Computed values

LAK gives Pt₂Si₃ [P6₃/mmc, hexagonal] (ε_biax = +3% in the (101̄0) plane, all other strains zero) a near-Fermi-level density of states (DOS, window half-width ≈ 0.2 eV) of 0.280 states/eV per atom. r2SCAN meta-GGA gives Zr₅Al₂Ge₃ [R3̄m, rhombohedral] a near-Fermi-level density of states (DOS, window half-width ≈ 0.2 eV) of 0.452 states/eV per atom. r2SCAN meta-GGA predicts that Pt4Cu3 [R3] (-1.5% uniaxial strain along [1-100], other dimensions held) has a near-Fermi-level density of states (DOS, window half-width ≈ 0.2 eV) of 0.746 states/eV per atom, a strain energy Es of 3.524 meV/atom and a uniaxial stress (tension positive) of -5.284 GPa. PBEsol+SOC gives NbCo4Ti5 [P4/mmm] (at 9 GPa) a near-Fermi-level density of states (DOS, window half-width ≈ 0.2 eV) of 1.200 states/eV per atom and a largest on-site spin moment of 0.010 Bohr magnetons. DFT (PBEsol) gives Ti2MnPt2CuIn2 [P-4m2] (on the lattice of Ti2MnPt2CuAl2) a near-Fermi-level density of states (DOS, window half-width ≈ 0.2 eV) of 0.549 states/eV per atom, a modulus of rigidity (Hill average) of 54.39 GPa, a VRH Young's modulus of 153.3 GPa, a single-crystal elastic constant C11 of 415.8 GPa, a single-crystal elastic constant C12 of 152.3 GPa and a single-crystal elastic constant C13 of 278.6 GPa. MS-B86bl predicts that Pt₂Ni₃Pb₄ [P3m1, trigonal] (biaxial ε∥ = -0.75%, (0001) plane) has a near-Fermi-level density of states (DOS, window half-width ≈ 0.2 eV) of 0.512 states/eV per atom. DFT-LDA predicts that WAu₄ [I4/m, tetragonal] (remark: doubtful: the average over energy may be far from the value at the Fermi level itself, and can even change the other way) has a near-Fermi-level density of states (DOS, window half-width ≈ 0.2 eV) of 0.979 states/eV per atom. AM05 gives La₄Zn₂In [R3̄m, rhombohedral] a near-Fermi-level density of states (DOS, window half-width ≈ 0.2 eV) of 1.141 states/eV per atom. HISS predicts that niobium tetrafluoride [I4/mmm, tetragonal] (biaxial ε∥ = +3%, (001) plane) has a near-Fermi-level density of states (DOS, window half-width ≈ 0.2 eV) of 0.305 states/eV per atom. rSCAN gives MoCuAl₂ [P4/mmm, tetragonal] (biaxial ε∥ = -1.2%, (100) plane) a near-Fermi-level density of states (DOS, window half-width ≈ 0.2 eV) of 0.616 states/eV per atom, an average Fermi velocity of 3.434 10⁵ m/s, a strain energy Es of 2.546 meV/atom and a mean in-plane stress σ∥ (positive = tensile) of -2.509 GPa. optPBE-vdW gives L12 Fe3Ga [Pm-3m] a near-Fermi-level density of states (DOS, window half-width ≈ 0.2 eV) of 0.524 states/eV per atom, an average Fermi velocity of 2.753 10⁵ m/s, a spin polarisation near the Fermi level of -30.55 % and a largest on-site spin moment of 2.356 Bohr magnetons. Experiment gives Fe3Ga (Fm-3m) an ordered moment of 2.5 μB (for Fe). v2-sregTM predicts that TaPtSe₄ [P3̄m1, trigonal] has a near-Fermi-level density of states (DOS, window half-width ≈ 0.2 eV) of 0.372 states/eV per atom.